formula  symmetry  system  theory  remark  result  measured
Al3SbTe3  Pmm2  temperature: 300  r2SCAN+rVV10  -  largest eigenvalue of κ_lat (r2SCAN, phonon BTE, T = 300 K) 10.78 W/m-K; r2SCAN-BTE orientationally averaged lattice thermal conductivity at room temperature in the isotopically pure limit 7.25 W/m-K; four-phonon scattering rate of heat-carrying phonons normalized to their total rate at room temperature (Boltzmann equation, r2SCAN functional) 16.0 %; κ-weighted median phonon MFP (r2SCAN, BTE, 300 K) 43.0 nm; lattice thermal conductivity κa at room temperature from r2SCAN BTE calculations 10.78 W/m-K; lattice thermal conductivity along the b axis at room temperature (BTE, r2SCAN) 5.31 W/m-K  -
B2CS  I-42d  -  DFT-r2SCAN  -  largest eigenvalue of κ_lat (r2SCAN, phonon BTE, T = 300 K) 146.69 W/m-K; r2SCAN-BTE orientationally averaged lattice thermal conductivity at room temperature in the isotopically pure limit 156.17 W/m-K; four-phonon scattering rate of heat-carrying phonons normalized to their total rate at room temperature (Boltzmann equation, r2SCAN functional) 1.0 %; κ-weighted median phonon MFP (r2SCAN, BTE, 300 K) 160.8 nm; lattice thermal conductivity κa at room temperature from r2SCAN BTE calculations 131.39 W/m-K; lattice thermal conductivity along the b axis at room temperature (BTE, r2SCAN) 131.39 W/m-K  -
KMgAs  P4/nmm  temperature: 300  DFT-r2SCAN  -  largest eigenvalue of κ_lat (r2SCAN, phonon BTE, T = 300 K) 5.86 W/m-K; r2SCAN-BTE orientationally averaged lattice thermal conductivity at room temperature in the isotopically pure limit 4.62 W/m-K; four-phonon scattering rate of heat-carrying phonons normalized to their total rate at room temperature (Boltzmann equation, r2SCAN functional) 12.3 %; κ-weighted median phonon MFP (r2SCAN, BTE, 300 K) 22.4 nm; lattice thermal conductivity κa at room temperature from r2SCAN BTE calculations 5.86 W/m-K; lattice thermal conductivity along the b axis at room temperature (BTE, r2SCAN) 5.86 W/m-K  -
SrO3  Aea2  -  DFT-r2SCAN  -  largest eigenvalue of κ_lat (r2SCAN, phonon BTE, T = 300 K) 2.64 W/m-K  -
SrCd2Sb2  P-3m1  temperature: 300  r2SCAN+rVV10  -  largest eigenvalue of κ_lat (r2SCAN, phonon BTE, T = 300 K) 2.97 W/m-K; r2SCAN-BTE orientationally averaged lattice thermal conductivity at room temperature in the isotopically pure limit 2.64 W/m-K; four-phonon scattering rate of heat-carrying phonons normalized to their total rate at room temperature (Boltzmann equation, r2SCAN functional) 13.5 %; κ-weighted median phonon MFP (r2SCAN, BTE, 300 K) 50.5 nm; lattice thermal conductivity κa at room temperature from r2SCAN BTE calculations 2.97 W/m-K; lattice thermal conductivity along the b axis at room temperature (BTE, r2SCAN) 2.97 W/m-K  thermal conductivity = 2 W/(m K) (polycrystal, 300 K, less the electrons' part)
ZnTcO3  R3c  temperature: 300  DFT-r2SCAN  without scattering by spins  largest eigenvalue of κ_lat (r2SCAN, phonon BTE, T = 300 K) 5.00 W/m-K; r2SCAN-BTE orientationally averaged lattice thermal conductivity at room temperature in the isotopically pure limit 4.51 W/m-K; lattice thermal conductivity κa at room temperature from r2SCAN BTE calculations 4.22 W/m-K; lattice thermal conductivity along the b axis at room temperature (BTE, r2SCAN) 4.22 W/m-K; phonon thermal conductivity along the c axis at room temperature from r2SCAN Boltzmann transport calculations 5.00 W/m-K  -
NdBiTeO6  P212121  temperature: 300  DFT-r2SCAN  -  largest eigenvalue of κ_lat (r2SCAN, phonon BTE, T = 300 K) 1.89 W/m-K; r2SCAN-BTE orientationally averaged lattice thermal conductivity at room temperature in the isotopically pure limit 1.85 W/m-K; four-phonon scattering rate of heat-carrying phonons normalized to their total rate at room temperature (Boltzmann equation, r2SCAN functional) 6.2 %; κ-weighted median phonon MFP (r2SCAN, BTE, 300 K) 43.4 nm; lattice thermal conductivity κa at room temperature from r2SCAN BTE calculations 1.85 W/m-K; lattice thermal conductivity along the b axis at room temperature (BTE, r2SCAN) 1.78 W/m-K  -
Al2TiO5  Pnma  temperature: 300  DFT-r2SCAN  -  largest eigenvalue of κ_lat (r2SCAN, phonon BTE, T = 300 K) 19.55 W/m-K; r2SCAN-BTE orientationally averaged lattice thermal conductivity at room temperature in the isotopically pure limit 12.29 W/m-K; four-phonon scattering rate of heat-carrying phonons normalized to their total rate at room temperature (Boltzmann equation, r2SCAN functional) 5.0 %; κ-weighted median phonon MFP (r2SCAN, BTE, 300 K) 39.1 nm; lattice thermal conductivity κa at room temperature from r2SCAN BTE calculations 9.68 W/m-K; lattice thermal conductivity along the b axis at room temperature (BTE, r2SCAN) 19.55 W/m-K  Al2TiO5 (Cmcm): thermal conductivity = 2 W/(m K)